Compound & Symmetry & Case & Theory & Remark & Highest zone-center phonon frequency [cm⁻¹] & experiment \\
\hline
wurtzite SiGe & - & -1.5% uniaxial strain along [11-20] & vdW-DF-C09 & without LO-TO splitting & 411 & Si0.5Ge0.5 (diamond-type random alloy, Fd-3m): highest zone-centre phonon = 490 cm⁻¹ (film, 300 K, Raman scattering) \\
cubic strontium zirconium oxide & Pm$\bar{3}$m, no. 221 & - & DFT (PBE) & without LO-TO splitting & 538 & - \\
LiCu$_3$O$_2$ & R$\bar{3}$m, no. 166 & - & DFT (PBE) & without LO-TO splitting & 680 & - \\
tantalum(IV) sulfide & - & 2D sheet, -0.8% biaxial strain in its plane & DFT (PBEsol) & without LO-TO splitting & 395 & - \\
GaScO$_3$ & R32, no. 155 & - & SevenNet-0 (machine-learned potential) & without LO-TO splitting & 631 & - \\
GaAlNP & P3m1, no. 156 & - & DFT (PBEsol) & without LO-TO splitting & 545 & - \\
ThAl2 & P6/mmm & - & MACE-MPA-0 (machine-learned potential) & without LO-TO splitting & 382 & - \\
rock-salt vanadium monocarbide & - & +2% biaxial strain in the (001) plane & rev-vdW-DF2 & without LO-TO splitting & 576 & - \\
HfZr$_2$TiSi$_4$ & Pmm2, no. 25 & - & PET-MAD-S 1.6 (machine-learned potential) & without LO-TO splitting & 375 & - \\
graphite (carbon) & P6$_3$/mmc, no. 194 & +3% biaxial strain in the (0001) plane, other dimensions held & vdW-DF & without LO-TO splitting & 1337 & unstrained C (P63/mmc): highest zone-centre phonon = 1338 cm⁻¹ (polycrystal, UV Raman) \\
PtAg3 & Pm-3m & - & SevenNet-l3i5 (machine-learned potential) & without LO-TO splitting & 164 & - \\
CSi$_3$ & P3m1, no. 156 & -0.5% uniaxial strain along [0001] & PET-OMAD-S (machine-learned potential) & without LO-TO splitting & 704 & - \\